First-principles data

* tetragonal InAl2NP2 (I-4m2): LDA calculated band gap 0.2 eV
* monoclinic K2PdS3 (C2/m): evGW0@r²SCAN calculated band gap 1.7 eV
* trigonal LaPbSbO6 (P312): SCAN calculated band gap 2.5 eV
* monoclinic ordered Mg0.5Hg0.5Se (Cm): HSE06 calculated band gap 1.5 eV
* orthorhombic zinc germanium nitride (Pna21), +2.25% biaxial strain in (001), no Poisson relaxation: B3PW91 calculated band gap 3.3 eV; vs experiment: unstrained ZnGeN2 (Pna21): band gap 3.3 eV (approximate value)
* orthorhombic germyl chloride (Cmc21): evGW@r²SCAN calculated band gap 9.0 eV
* cubic magnesium indium oxide (Fd-3m), in the unit cell of CdIn2O4: LDA calculated band gap 1.5 eV
* cubic SrPdF6 (Fm-3m), +2% isotropic strain within the (001) plane: HSE06 calculated band gap 4.5 eV
* GaAl3P2Sb2 (P-4m2), +2% uniaxial strain along [001], other dimensions held: HSE06 calculated band gap 1.5 eV
* tetragonal Rb2MnSnS4 (I-42m): HSE06 calculated band gap 3.1 eV
* orthorhombic La3CuGe3 (Imm2), -3% isotropic strain within the (001) plane: HISS calculated band gap 0.0 eV
* NaAgGa2Te4 (I-4): HSE06 calculated band gap 1.6 eV
* monoclinic Cu2NiSiO4 (P2/m): GW (G0W0 from HSE06) calculated band gap 3.4 eV
* monoclinic HfTaNbC2 (C2): HSE06 calculated band gap 0.0 eV
* orthorhombic TiSO (P21212): HISS calculated band gap 1.6 eV
* Sn2PtS3Se3 (P3m1): LDA (remark: doubtful: the gap is so narrow that the bands may be crossed or inverted) calculated band gap 0.1 eV
* monoclinic SrPb2O2I2 (C2/m), +2% isotropic strain within the (001) plane: DD-r²SCANH+SOC calculated band gap 3.8 eV
* rhombohedral aluminium selenide (R-3c): HSE06 calculated band gap 2.2 eV; vs experiment: Al2Se3 (defect wurtzite, P63mc): band gap 3.1 eV (300 K)
* α-PbO2-type stannic oxide (Pbcn), +1.6% isotropic strain within the (001) plane: HSE12 calculated band gap 3.5 eV; vs experiment: SnO2 (Pbcn): band gap 3.74 eV (film, optical transmission)
* ZrTiAs (I4/mmm), at 5 GPa: PBEsol+SOC calculated band gap 0.0 eV
* cubic Sr6SnPbNF (F-43m), in the unit cell of Ca6SnPbNF: B3LYP calculated band gap 0.5 eV
* orthorhombic cadmium orthostannate (Pbam), sheared by +3.6% between the [001] and [010] axes: B1WC calculated band gap 1.9 eV
* Ba4Sn2SeS7 (P1): GAM (remark: doubtful: the cells may differ in a second way, such as a distortion that only some of them made, so their differences needn't come from the stated change) calculated band gap 2.4 eV
* tetragonal YAu2 (I4/mmm): BEEF-vdW calculated band gap 0.0 eV